- beryllium nitride (Be3N2) (P63/mmc), (0001) biaxial strain, ε = +1.5%: rSCAN average volume per atom 7 Å³ per atom [experiment: unstrained Be3N2 (Ia-3): volume = 6.75 Å³/atom (diffraction)]
- SrTlO6I (P312), -3% strain applied along the [1-100] axis: HSE calculated band gap 3.4 eV
- CdBiI (P21/m): DFT-LDA (remark: doubtful: it includes the strain energy of another functional's geometry) formation energy from the elements -0.3 eV per atom
- LiGa3As2Se2 (P-4m2): r²SCAN elastic stiffness c13 34.71 GPa, elastic stiffness c33 72.64 GPa, elastic stiffness c44 29.37 GPa, Poisson's ratio (Hill) 0.264, longitudinal acoustic velocity (polycrystalline average) 4.402 km/s, v_t (polycrystal) 2.492 km/s
- AlB5N6 (P3m1), at 3 GPa: GFN1-xTB (tight binding) average volume per atom 7 Å³ per atom
- B-tantalum pentoxide, +2.25% strain applied along the [100] axis: G0W0+BSE exciton binding energy (lowest direct state) 0.428 eV, excitation energy of the lowest-lying bright excitonic state 4.258 eV, refractive index at 589 nm including excitonic effects 2.429 [experiment: unstrained Ta2O5 (phase not stated): refractive index = 2.24 (single crystal, at 514.5 nm)]
- Mg4AuCu2Ga (R-3m): r²SCAN+SOC calculated band gap 0.0 eV
- scandium arsenate (ScAsO4) (P21/c): rSCAN electron effective mass 0.53 m_0
- C8H10FNO (P-1): evGW@r²SCAN calculated min. direct gap 6.452 eV
- Cu3Ni3Sn2 (Pm), -1.2% biaxial strain in the (010) plane: r²SCAN d_max from Cu to its first coordination shell 2.777 angstrom, out-of-plane strain ε_⊥ for the (010) orientation 1.072 %
- ZrW2NbC4 (C2/m): PBEsol+DMFT largest persistent d-electron local moment in the paramagnet 0.040 μ_B, max. d-shell μ_inst 1.648 μ_B, QP mass enhancement 1.016
- AlAsSiS (P3m1), (0001) biaxial strain, ε = +1%: HSE06+BSE reflectivity at 589 nm 27.13 %, index of refraction at 589 nm 3.175
- GaAl3P2As2 (Cmm2): HSE formation energy from the elements -0.6 eV per atom
- YCo (Cmcm), -1% strain applied along the [100] axis: r²SCAN d_max from Y to its first coordination shell 3.100 angstrom, average Poisson strain 0.409 %
- Y2Cd3Si2 (C2/m): r²SCAN+rVV10 average volume per atom 21 Å³ per atom
- Mn5Si3 (P63/mcm), (0001) biaxial strain, ε = -0.5%: r²SCAN average volume per atom 11 Å³ per atom [experiment: unstrained Mn5Si3 (P63/mcm): volume = 12.44 Å³/atom (diffraction)]
- HfSn4S4Se6 (P3m1), (0001) biaxial strain, ε_∥ = +2%, ε_⊥ = 0: rev-vdW-DF2 strong-absorption onset (α = 10 μm⁻¹) 1.561 eV, reflectivity at 589 nm 36.40 %, index of refraction at 589 nm 3.711, 589 nm extinction coefficient 1.070, index of refraction at 193 nm 1.307, 193 nm extinction coefficient 2.352
- LaSO (Cmce): r²SCAN electron effective mass 0.67 m_0
- MgHgGe2P4 (I-4), +1.2% uniaxial strain along [001]: HSE average volume per atom 22 Å³ per atom
- HfTaSnTe6 (P3m1): r²SCAN+D3(BJ) average volume per atom 30 Å³ per atom
- AuSbTe2 (Amm2): GGA-PBEsol density of states N(E) averaged over approximately E_F ± 0.2 eV 0.396 states/eV per atom, ⟨v_F⟩ 8.992 10⁵ m/s
- Ti2WAl2 (P4/mbm): PET-MAD-S 1.6 (machine-learned potential) average volume per atom 16 Å³ per atom
- Li3Ge (Fm-3m): DFT-LDA density of states N(E) averaged over approximately E_F ± 0.2 eV 0.312 states/eV per atom, ⟨v_F⟩ 7.865 10⁵ m/s
- Co2BO3F (R-3c): B3LYP (remark: not the ground state) calculated band gap 4.4 eV